Mg$_2$PbS$_3$ (No. 164) | GGA-PBEsol | theoretical smallest direct gap 1.805 eV
CsRbSbF$_5$ (No. 38), +0.8% equibiaxial strain in (100) | HSE | theoretical smallest direct gap 6.169 eV
LaBi2O4Br (P4/mmm), +0.8% uniaxial strain along [100] | DD-r²SCANH | theoretical smallest direct gap 3.361 eV
Sb2O3 (Fdd2) | HISS | theoretical smallest direct gap 4.755 eV; vs experiment: Sb2O3 (Pccn): optical gap = 3.32 eV (taking the transition as direct, at an unstated temperature, by diffuse reflectance, on a powder)
Cs$_2$Li$_2$ThO$_4$ (No. 12) | GGA-PBEsol | theoretical smallest direct gap 3.693 eV
AlBiSe (No. 11), uniaxial strain ε = -1.2% along [010] | r²SCAN+D3(BJ) | theoretical smallest direct gap 0.914 eV
Sc$_3$In$_2$N$_5$ (No. 71) | HSEsol | theoretical smallest direct gap 2.212 eV
Sn$_2$OFBr (No. 67), +3.6% shear deformation between [010] and [001] | DSH | theoretical smallest direct gap 3.103 eV